GGA-PBE run on delta-HfN finished: bulk modulus K = 273 GPa; vs observed: bulk modulus 260 GPa
HSE06 run on GeSiCSn (space group P3m1), +2.4% (0001) biaxial strain (remark: doubtful: it includes the strain energy of another functional's geometry) finished: energy difference ΔE with respect to the unstrained lattice = 27.15 meV atom⁻¹
LDA run on Li₂HfTeO₆ (space group R3) finished: effective mass of electrons = 0.81 m_0
GGA-PBEsol run on NbCrSe₂ (space group P6̄m2) (remark: not the ground state) finished: volume = 20.3 Å³/atom